Within a learned potential, on a structure that the potential relaxed and DFT didn't, Nb2NiSi2 (P4/mbm) is found to have a MLIP-relaxed volume (no DFT relaxation) of 14.24 Å3/atom, a MLIP formation energy (MLIP-relaxed structure, no DFT relaxation) of -0.543 eV per atom and a ΔE_MLIP vs. competing phases (MLIP-relaxed, not DFT-relaxed) of 173 meV atom⁻¹.
Within PBEsol with Hubbard-I f levels, C-type Yb₂Si₂O₇ is found to have a calculated E_g in the Hubbard-I limit (zero or 4f-level-limited) of 4.3 eV.
Within r²SCAN+rVV10, RbCuBr3 (Pbcn) is found to have a ρ of 4.47 g/cm³, an energy relative to competing phases of 13 meV atom⁻¹ and a cohesion energy of 2.94 eV per atom.
sodium silver fluoride (Na₂AgF₄) (P2₁/c, no. 14) was studied in r²SCAN, where its heat of formation equals -2.2 eV per atom.
Within r²SCAN, As1 Ge1 Mn2 Ni2 (P4̄m2, no. 115) is found to have a cell volume per atom of 15 Å3/atom.
lithium manganese oxide (Li₃Mn₂O₅) (P1̄, no. 2) was studied in r²SCAN+U, where its ρ equals 4.09 g/cm³.
lanthanum iron phosphide (LaFe₂P₂) (I4/mmm, no. 139) was studied in r²SCAN, where its ρ equals 6.14 g/cm³, its energy relative to competing phases equals 7 meV atom⁻¹, its cohesion energy equals 4.92 eV per atom and its density of states at the Fermi energy equals 0.43 per eV per atom.
Ba1 O7 Te2 (Imma, no. 74) was studied in r²SCAN, where its ρ equals 5.76 g/cm³, its energy relative to competing phases equals 61 meV atom⁻¹ and its cohesion energy equals 4.13 eV per atom.
Within r²SCAN, SrPt₂In₃ intermetallic (P6/mmm, no. 191) is found to have a net magnetization of 0.0 μB per atom.
LiCa2MnH6 (Fm-3m) was studied in GGA-PBE, where its net magnetization equals 0.0 μB per atom.
Pr2O3 (R-3c) was studied in HSE06 (remark: 4f levels left out), where its calculated smallest direct gap equals 5.54 eV.
Within GGA-PBE, holmium thulium niobium oxide (Ho₂TmNbO₇) (Cm, no. 8) (remark: 4f levels left out) is found to have a calculated bandgap energy of 2.9 eV.
Within r²SCAN+rVV10 with independent particles and HSE06's gap, where absorption reaches 1 per μm, Br3 Ga1 Si1 (P2₁/m, no. 11) (gap: HSE06, wavelength: 589, thickness: 500) is found to have a threshold energy hν for an absorption coefficient of 1 per micron of 2.16 eV.
Within r²SCAN+rVV10, Br2 Ca1 Cl1 Cs1 (I4/mmm, no. 139) is found to have a heat of formation of -2.4 eV per atom.
Within HSE06, NaMgPO4·H2O (Pmn21) is found to have a calculated smallest direct gap of 6.65 eV.
Within r²SCAN+rVV10, As5 Mg6 Se5 Zr4 (P3̄m1, no. 164) (substrate: Si(111)) is found to have a lattice mismatch strain with Si(111) at the best simple match of 0.0 %, a misfit strain for the best symmetry-preserving match to Si(111) of 0.0 %, an ε_misfit for the best simple lattice match to Si(111) without symmetry breaking of 0.0 % and a smallest commensurate supercell area on Si(111) with at most 2% strain of 13 Å².
lutetium iron oxide (Lu₃FeO₆) (Amm2, no. 38) was studied in r²SCAN, where its net magnetization equals 0.0 μB per atom.
Within r²SCAN+rVV10, F3 O1 V1 (P2₁/c, no. 14) is found to have a ρ of 3.25 g/cm³, an energy relative to competing phases of -48 meV atom⁻¹ and a cohesion energy of 4.98 eV per atom. As measured, F3 O1 V1 (phase not stated) has a density of 2.459 g/cm³ (293 K, pycnometry).
Bi1 Br1 S1 (Pnma, no. 62) was studied in DD-r²SCANH with spin-orbit coupling, where its calculated bandgap energy equals 2.4 eV. Experiment gives it a band gap of 1.95 eV (experimental value quoted from Springer Materials).
Within HSE06, potassium cobalt oxide (K₆Co₄O₁₁) (C2/m, no. 12) is found to have a largest local moment of 2.97 Bohr magnetons and a magnetic polarization J of 0.00 T.
Within r²SCAN, At1 Ru1 Si1 (P2₁/c, no. 14) is found to have a heat of formation of 0.0 eV per atom.
Within G0W0@r²SCAN, cubic perovskite CsCaF₃ is found to have a minimum direct band gap E_g (G0W0 on r2SCAN) of 11.30 eV and an offset of the smallest direct gap above the band gap in G0W0 starting from r2SCAN of 0.00 eV.
Within r²SCAN+rVV10, HfFeRu4Ge2 (R-3m) is found to have a net magnetization of 0.5 μB per atom.
Os1 Se1 Si1 (Pmn2₁, no. 31) (no spin) was studied in r²SCAN, where its ρ equals 9.86 g/cm³ and its cohesion energy equals 5.37 eV per atom.
Within HSE06+D3, Ba1 O1 Si1 Te2 (P2₁2₁2₁, no. 19) is found to have a calculated bandgap energy of 2.7 eV.
Within r²SCAN+U, sodium manganese oxide (NaMnO₂) (Pmmn, no. 59) (element: Na) is found to have an average binding energy of the Na atoms of 3.28 eV per atom, an average voltage for complete sodium deintercalation of 3.28 V, a Na-induced volumetric strain with respect to the empty framework of 35.7 %, an energy above competing phases after complete Na removal of 193 meV atom⁻¹ and a voltage averaged over the extraction of all sodium of 3.28 V.
CrSbO4 (I41md) was studied in r²SCAN+U+rVV10, where its net magnetization equals 0.0 μB per atom.
Cu1 I1 O6 Sr1 (R3, no. 146) was studied in r²SCAN, where its cell volume per atom equals 15 Å3/atom.
antiperovskite Sc₃InC (Pm3̄m, no. 221) was studied in r²SCAN+rVV10, where its shear elastic modulus equals 91.1 GPa and its E-modulus equals 212 GPa.
In2 Na1 P1 S2 (I4̄m2, no. 119) was studied in r²SCAN, where its ρ equals 3.62 g/cm³, its energy relative to competing phases equals 47 meV atom⁻¹ and its cohesion energy equals 3.34 eV per atom.
potassium magnesium nickel fluoride (KMgNiF₇) (C2/m, no. 12) was studied in r²SCAN, where its ρ equals 3.26 g/cm³, its energy relative to competing phases equals 40 meV atom⁻¹ and its cohesion energy equals 4.00 eV per atom.
Mn2FeMoO6 (R3) was studied in r²SCAN, where its largest local moment equals 4.01 Bohr magnetons, its magnetic polarization J equals 0.43 T, its unsigned degree of spin polarisation at E_F equals 100 % and its FM stabilisation energy against the most favourable competing order equals -101 meV per magnetic atom. Measurements on it find an ordered moment of 3.8 μB (for Mn, 10 K, powder neutron diffraction).